Computed values

compound & space group & system & method & result & lab value \\
\hline
SrHfO3 & Pnma & - & DFT (PBEsol) & ΔE_f -3.44 eV/atom & formation enthalpy = -426.26 kcal/mol (298 K) \\
cuprostibite (Cu2Sb) & - & - & revPBE+D3 & volume 15.3 Å3/atom & volume = 16.28 Å³/atom (diffraction) \\
α-PbAlO(BO3) & - & - & vdW-DF2 & bulk elastic modulus 74 GPa & - \\
orthorhombic ErFeO3 & - & - & HSEsol & ε_s 24.1 & - \\
tetradymite-type Sb2Te2Se & R-3m & - & r²SCAN+rVV10 & length of lattice vector a 4.199 angstrom; unit cell dimension c 30.499 angstrom & a = 4.188, c = 29.937 Å (302 K, diffraction) \\
Heusler Ni2TiGa & - & - & rev-vdW-DF2 & magnetic moment per atom 0.00 μB/atom & - \\
Na2In2GeSe6 & Cc & after r2SCAN+rVV10 structural relaxation & hybrid DFT (HSE06) & computed smallest direct gap 2.39 eV & band gap = 2.47 eV (monoclinic) \\
Bi2CdS4 & C2/m & after r2SCAN+rVV10 structural relaxation & GLLB-SC & computed bandgap energy 2.50 eV & - \\
Ruddlesden-Popper Ba3Zr2S7 & P4_2/mnm & after r2SCAN+rVV10 structural relaxation & CAM-B3LYP & computed bandgap energy 4.28 eV & band gap = 1.28 eV (single crystal, 295 K, photoluminescence peak) \\
KCl & - & - & r²SCAN0 & clamped-ion dielectric permittivity ε(∞) 2.18 & electronic permittivity = 2.17 (rocksalt, long-wavelength electronic) \\
KH3Se2O6 & Pbcn & - & hybrid DFT (HSE06) & computed bandgap energy 6.44 eV & optical gap = 4.88 eV (single crystal, 293 K, optical absorption edge) \\
CeNiC2 & Amm2 & - & RPBE & effective isotropic shear modulus μ 68.6 GPa; polycrystalline Young's modulus E 174 GPa; effective isotropic Poisson ratio 0.269; elastic stiffness constant C11 169 GPa; elastic stiffness constant C12 55.5 GPa; elastic stiffness constant C13 75.9 GPa & - \\